Simulation summary

Sc$_2$GeO$_4$ (space group No. 166) was studied in r²SCAN, where its volume equals 13.2 Å³/atom.
Within rev-vdW-DF2, SnSb2Te4 (space group R-3m) (-0.75% uniaxial strain along [1-100]) is found to have a volume of 32.5 Å³/atom. As measured, unstrained SnSb2Te4 (R-3m) has a volume of 31.94 Å³/atom (diffraction).
BaWO4 (space group I41/amd) was studied in WC, where its volume equals 19.1 Å³/atom.
C$_{34}$H$_{54}$Se$_2$ (space group No. 2) was studied in rVV10, where its volume equals 8.2 Å³/atom.
Within rVV10, C$_4$H$_6$N$_2$S$_2$Ge (space group No. 59) is found to have a volume of 13.0 Å³/atom.
Sr$_3$NiO (space group No. 221) was studied in r²SCAN, where its volume equals 25.8 Å³/atom.
Pd$_2$Au$_2$Sn (space group No. 156) was studied in r²SCAN, where its volume equals 18.9 Å³/atom.
Within optB88-vdW, Zr$_3$TiC$_2$Sn$_2$ (space group No. 156) is found to have a volume of 17.4 Å³/atom.
Within MACE-MPA-0 (machine-learned potential), α-Fe$_2$O$_3$ (at a pressure of 10 GPa) is found to have a volume of 10.2 Å³/atom. In the lab, Fe2O3 (R-3c) at ambient pressure shows a volume of 10.04 Å³/atom (diffraction).
VCrC (space group P-31m) was studied in r²SCAN+rVV10, where its volume equals 10.2 Å³/atom.
NOCl (space group Pnma) (at 3 GPa) was studied in MACE-MPA-0+D3(BJ) (machine-learned potential), where its volume equals 16.6 Å³/atom.
Within r²SCAN+D3(BJ), Al$_6$Se$_5$S (space group No. 156) is found to have a volume of 24.3 Å³/atom.